Within PET-OMat-S (machine-learned potential), Ni$_2$CoW [I4/mmm] is found to have a volume of 11.8 Å³ per atom.
ordered Mg$_{2.5}$Cd$_{0.5}$La$_4$Ge [I4/mmm] was studied in DFT-r2SCAN, where its volume equals 29.9 Å³ per atom.
Cs2PtBi2 [Cmcm] was studied in DFT-PBEsol, where its volume equals 39.6 Å³ per atom.
Within vdW-DF-cx, MoRh4 [I4/mmm] is found to have a volume of 14.0 Å³ per atom.
Within SevenNet-0 (machine-learned potential), La2Pd2Al3GaGe2 [C2] is found to have a volume of 20.1 Å³ per atom.
Within PET-OMat-S (machine-learned potential), BiBa$_2$ [I4/mmm] is found to have a volume of 46.4 Å³ per atom.
CoCuK$_2$H$_6$ [P$\bar{3}$m1] was studied in DFT-PBEsol, where its volume equals 12.4 Å³ per atom.
Bi$_4$Pd$_8$AgY$_3$ [I4/mmm] was studied in DFT-PBEsol, where its volume equals 19.8 Å³ per atom.
Within PET-OMat-S (machine-learned potential), Au$_4$Pd$_2$Sr [I4/mmm] is found to have a volume of 19.7 Å³ per atom.
Y4As2SbBi [P2/m] was studied in DFT-r2SCAN, where its volume equals 27.6 Å³ per atom.
Within DFT-PBEsol, MoZr$_2$O$_6$ [C2/m] is found to have a volume of 11.1 Å³ per atom.
AlB2-type ScB2 [P6/mmm] was studied in SevenNet-0 (machine-learned potential), where its volume equals 10.1 Å³ per atom. In experiments on ScB2 (P6/mmm), the volume is 10.08 Å³/atom (diffraction).
GaAu$_6$Mg$_5$ [Immm] was studied in DFT-r2SCAN, where its volume equals 17.3 Å³ per atom.
Within r2SCAN+D3(BJ)-ATM, Ti2WB2 [P4/mbm] is found to have a volume of 11.4 Å³ per atom.
Hf$_2$PbSrO$_6$ [Cm] was studied in SevenNet-l3i5 (machine-learned potential), where its volume equals 15.5 Å³ per atom.
Within DFT-r2SCAN, HgK$_4$P$_2$ [R$\bar{3}$m] is found to have a volume of 35.8 Å³ per atom. In the lab, it shows a volume of 35.78 Å³/atom (diffraction).
Within DFT-r2SCAN, Pt2Sn [I4/mmm] is found to have a volume of 19.3 Å³ per atom.
LiKTe [P4/nmm] was studied in DFT-r2SCAN, where its volume equals 30.1 Å³ per atom. Experiment gives LiKTe (P4/nmm) a volume of 30.12 Å³/atom (diffraction).
Within vdW-DF2, V$_2$Se$_3$SH$_2$ [Pm] is found to have a volume of 16.5 Å³ per atom.
ordered CdSiSb$_{0.5}$P$_{0.5}$As [C2] was studied in DFT-PBEsol, where its volume equals 24.4 Å³ per atom.
Within DFT-PBEsol, Mg$_2$NF [Fd$\bar{3}$m] is found to have a volume of 11.0 Å³ per atom. When Mg2NF (I41/amd) is measured, the volume is 11.00 Å³/atom (diffraction).
CdS [P42/mnm] was studied in DFT-HSE06, where its volume equals 26.8 Å³ per atom. When CdS (F-43m) is measured, the volume is 24.81 Å³/atom (diffraction).
Ti5TaN6 [C2/m] was studied in DFT-r2SCAN, where its volume equals 9.7 Å³ per atom.
Ge$_2$ZnO$_2$Cl$_2$ [P$\bar{1}$] was studied in r2SCAN+rVV10, where its volume equals 17.3 Å³ per atom.